Simulation summary

When SnGeSi (Pmm2) (-1.5% uniaxial strain parallel to [001]) is calculated with PBEsol, the average DOS within approximately ±0.4 eV of the Fermi level is 0.107 states/eV per atom, the strain energy is 1.151 meV atom⁻¹ and the σ (uniaxial, tension positive) is -1.008 GPa. We ran PBEsol on In2CS (R3m) (under biaxial strain of +1% in the (0001) plane) and found that its atomic volume is 21 Å³/atom. When SbNbP2Cl2 (P3m1) is calculated with LDA, the average DOS within approximately ±0.2 eV of the Fermi level is 0.560 states/eV per atom. When GaInSe2Te (Cm) is calculated with optB88-vdW, the atomic volume is 27 Å³/atom. We ran r2SCAN on α-silicon nitride (P31c) and found that its calculated smallest valence-to-conduction band gap at the same k-point is 5.296 eV. Experimentally, Si3N4 (P31c) has an optical gap of 5.6 eV (powder, diffuse reflectance edge). When TaNb3Se8 (P2/m) (-1.5% uniaxial strain along [100]) is calculated with LDA, the average DOS within approximately ±0.4 eV of the Fermi level is 0.641 states/eV per atom. We ran PBE on ZrBa2Te4 (I4/mmm) and found that its formation energy is -1.3 eV per atom. When RhFeGe (P-62m) (strained +4.5% in shear between [11-20] and [1-100]) is calculated with PBEsol, the average DOS within approximately ±0.2 eV of the Fermi level is 0.711 states/eV per atom, the spin polarization near the Fermi level is -61.03 %, the largest local magnetic moment (spin contribution) is 2.686 Bohr magnetons, the strain energy is 4.600 meV atom⁻¹ and the shear stress τ is 2.332 GPa. We ran PET-OMAD-S (machine-learned potential) on 3C-SiC (F-43m) (-1.5% uniaxial strain along [001], other dimensions held) and found that its strain energy is 2.696 meV atom⁻¹ and its σ (uniaxial, tension positive) is -5.590 GPa. We ran SevenNet-l3i5 (machine-learned potential) on AuSbO2 (P4mm) (remark: without LO-TO splitting) and found that its highest Γ-point phonon frequency is 465 cm⁻¹. When PbCu2GeSe4 (I-4) (under biaxial strain of -4.5% in the (001) plane) is calculated with PBE, the strain energy is 16.12 meV atom⁻¹ and the avg. in-plane stress (+ = tension) is -2.269 GPa. We ran PET-MAD-S 1.6 (machine-learned potential) on VW2CN2 (P3m1) (remark: without LO-TO splitting) and found that its highest Γ-point phonon frequency is 656 cm⁻¹. We ran PBEsol on TaAgCs2S4 (Fddd) (+2% uniaxial strain parallel to [001]) and found that its atomic volume is 32 Å³/atom. As measured, unstrained TaAgCs2S4 (Fddd) has a volume of 32.40 Å³/atom (diffraction). We ran GLLB-SC on SnTiCa2O6 (P4/mmm) (at 12 gigapascals) (remark: doubtful) and found that its average electron effective mass is 0.79 m_e. When SnGe5 (C2/m) is calculated with GFN1-xTB (tight binding), the atomic volume is 25 Å³/atom. When NaY2ScS4 (C2/m) (+3% uniaxial strain along [010]) is calculated with r2SCAN, the calculated band gap Eg is 0.0 eV. We ran PET-OMat-S (machine-learned potential) on TiFeMnO5 (Cm) and found that its polycrystalline shear modulus in the Voigt-Reuss-Hill approximation is 61.32 GPa, its Young's modulus (Voigt–Reuss–Hill average) is 161.7 GPa, its Poisson's ratio (Hill) is 0.319, its vL (polycrystal) is 7.439 km/s, its isotropic aggregate VS is 3.837 km/s and its Debye temperature ΘD from the average sound velocity is 560.4 K. When ordered W0.5Mo0.5 (Cmme) (under biaxial strain of -1% in the (010) plane) is calculated with MACE-MPA-0 (machine-learned potential), the lowest zone-center optical phonon frequency (negative if imaginary) is 109.3 cm⁻¹. We ran PBE+D3(BJ) on AlGa2As3 (P3m1) and found that its atomic volume is 23 Å³/atom. When AgIn4 (I4/mmm) is calculated with SevenNet-l3i5 (machine-learned potential), the formation energy is 0.0 eV per atom. We ran PBE on Sc2YN3 (Cmcm) (-0.75% uniaxial strain parallel to [010]) and found that its average electron effective mass is 0.37 m_e. We ran HSE06@PBE on ordered ZnTe0.25Se0.75 (P-43m) and found that its calculated smallest valence-to-conduction band gap at the same k-point is 1.954 eV. When ordered GaP0.5As0.5 (P3m1) is calculated with LDA, the bulk modulus B0 is 82 GPa. When In2GaAlAs4 (Pmm2) is calculated with r2SCAN0, the calculated band gap Eg is 1.7 eV. When ordered AsGa0.5Al0.5N2 (P3m1) is calculated with HSEsol (remark: doubtful: the step to a band edge, which was taken from another method's bands, may not hold here), the calculated smallest valence-to-conduction band gap at the same k-point is 0.780 eV. We ran PBEsol on SnInCuO4 (Pmc2_1) (at 10 gigapascals) and found that its atomic volume is 11 Å³/atom. When NbHf4C5 (R-3m) is calculated with PW91, the average DOS within approximately ±0.2 eV of the Fermi level is 0.233 states/eV per atom. We ran PBE on AsPO5 (Cc) (remark: doubtful) and found that its lattice parameter a is 5.847 Å. When PbSnBa2O6 (P4/mmm) is calculated with SevenNet-0 (machine-learned potential), the bulk modulus B0 is 115 GPa. When AgNiIn2 (F-43m) is calculated with PBE (remark: without LO-TO splitting), the highest Γ-point phonon frequency is 141 cm⁻¹. We ran LDA on MoMg2N2Cl (P-6m2) and found that its formation energy is -0.8 eV per atom. When NiPtMo2 (Pmmm) is calculated with LDA, the formation energy is -0.2 eV per atom.